Simulation summary

When the (010) surface plane of orthorhombic Pd₅Sn₂ (space group No. 72) (12.5 Å thick) is calculated with DFT-HSE06, the vacuum work function is 4.33 eV.
When hexagonal RhCo₃ (space group No. 194) is calculated with DFT-PBEsol, the transverse wave speed c_T in a polycrystalline solid is 3.209 km/s and the elastic Debye temperature θ_D is 474.9 K.
We ran DFT-HSE06 on the (10-10) surface of Ti2TaRu6Al3 (space group P-3m1) (11.1 Å film) and found that its electronic density of states near the Fermi level (within about 0.2 eV) is 0.295 states/eV per atom.
We ran WC on a neutral Si vacancy (site 4 of 5) in orthorhombic SiGe (space group No. 25) (Ge-rich limit, 64-atom supercell) (remark: doubtful: it includes the strain energy of another functional's geometry) and found that its E_f is 2.79 eV.
When the (100) surface plane of tetragonal BaSr₂CaSb₂O (space group No. 107) (9.9 Å thick) is calculated with DFT-HSE06, the ionization potential is 2.72 eV.
We ran DFT-r2SCAN on the (100) surface plane of tetragonal SrCu₂As₂ (space group No. 129) (10.6 Å thick) and found that its mean NN distance is 2.582 Å, its separation of the film's two opposite outermost atomic planes is 8.832 Å and its shortest interatomic distance is 2.391 Å.
We ran PBEsol+DMFT on a neutral Fe antisite on the Ta site (8-fold site) in tetragonal Ta₃W₂Fe (space group No. 123) (simulation box of 24 atoms) and found that its long-time d-shell moment in the paramagnet (maximum over sites) is 0.956 μ_B and its largest instantaneous d-shell magnetic moment is 2.037 μ_B.
We ran SOGGA on rhombohedral ScTi₃Co₆Ni₂ (space group No. 160) (remark: doubtful: it includes the strain energy of another functional's geometry) and found that its mixing energy relative to ScTi₃Co₈ and ScTi₃Ni₈ in the R3m structure is 39.13 meV atom⁻¹.
When the (112̄0) surface plane of rhombohedral InGa₄P₅ (space group No. 160) (5.9 Å thick) is calculated with DFT-PBEsol, the conduction band minimum below the vacuum level is 4.99 eV.
When a neutral Rb vacancy in tetragonal Rb₂MgMnF₆ (space group No. 123) (simulation box of 30 atoms) is calculated with DD-r2SCANH (remark: not the ground state), the computed largest energy gap near the Fermi level is 3.563 eV, the net magnetic moment of the simulation cell (spin only) is 14 μ_B and the highest spin magnetic moment among all atomic sites is 4.666 μ_B.
When Ru12Al2Ga (space group I4/m) is calculated with DFT (LDA) (remark: doubtful: it includes the strain energy of another functional's geometry), the ΔE_f is -0.02 eV/atom.
When monoclinic Ag₁₀Cu₃Au (space group No. 6) is calculated with PET-OMat-S (machine-learned potential), the ΔE_f is 0.03 eV/atom.
When the (110) surface of PdNi3 (space group P4/mmm) (3.6 Å film) is calculated with DFT-r2SCAN, the vacuum work function is 4.96 eV.
When the (101) surface plane of tetragonal Mg₄GaSn (space group No. 123) (15.2 Å thick) is calculated with OFR2 (remark: doubtful: it includes the strain energy of another functional's geometry), the surface energy γ is 0.62 J m⁻².
When a neutral Mg vacancy (site 2 of 2) in monoclinic Mg₂Hg₅Te₇ (space group No. 8) (simulation box of 42 atoms) is calculated with DFT-r2SCAN, the average nearest-neighbor outward relaxation at the defect site is -0.184 Å and the largest displacement magnitude among host-lattice atoms is 0.369 Å.
When a neutral interstitial O atom in hexagonal SrPt₃Si₂ (space group No. 194) (vs. pure elements, 36 atoms/cell) is calculated with MS-PBEl (remark: doubtful: it includes the strain energy of another functional's geometry), the E_f is -2.70 eV.
When Mg4RhCu (space group I422) is calculated with DFT-PBEsol, the ΔE_f is -0.26 eV/atom.
When a neutral Pd vacancy (site 1 of 4) in tetragonal Ca₂MnPd₉ (space group No. 123) (vs. pure elements, 24 atoms/cell) is calculated with DFT-r2SCAN, the E_f is 1.35 eV.
We ran DFT-r2SCAN on the (010) surface plane of monoclinic Rb₂AgCl₇ (space group No. 12) (10.3 Å thick) and found that its computed energy gap is 0.84 eV.
We ran r2SCAN+rVV10 on a Ni substitutional on Pt (site 3 of 3) in tetragonal Pt₅Au (space group No. 123) (sublattice concentration 1/20) and found that its substitution energy E_sub is -0.32 eV.
When monoclinic Y₆AsBi₄Sb (space group No. 5) is calculated with SevenNet-l3i5 (machine-learned potential), the B_0 is 55 GPa.
We ran DFT-r2SCAN on hexagonal InGaO3 (space group P63/mmc) and found that its a is 3.330 Å and its unit-cell edge length c is 12.07 Å. When it is measured, a = 3.31, c = 12.039 Å (diffraction).
When a neutral Pd vacancy (site 2 of 2) in ZrPd6Zn (space group P4/mmm) (32-atom cell) is calculated with r2SCAN+D3(BJ), the electronic density of states near the Fermi level (within about 0.4 eV) is 0.520 states/eV per atom.
When the (110) surface plane of orthorhombic Nb₂CN (space group No. 36) (4.1 Å thick) is calculated with MS-B86bl, the electronic density of states near the Fermi level (within about 0.2 eV) is 0.605 states/eV per atom.